crystal	symmetry	method	theoretical bandgap [eV]	lab value
HfOs	Pm-3m, no. 221	AM05	0.00	-
AlBAs$_2$	R3m, no. 160	PBE	0.44	-
Al$_2$GaN$_3$	P-3m1, no. 164	GW (G0W0@PBE)	3.96	Al2GaN3 (alloy, P63mc): band gap = 4.87 eV (film, optical transmittance and reflectance)
antifluorite K2Se	Fm-3m	GW (G0W0@PBE)	3.82	-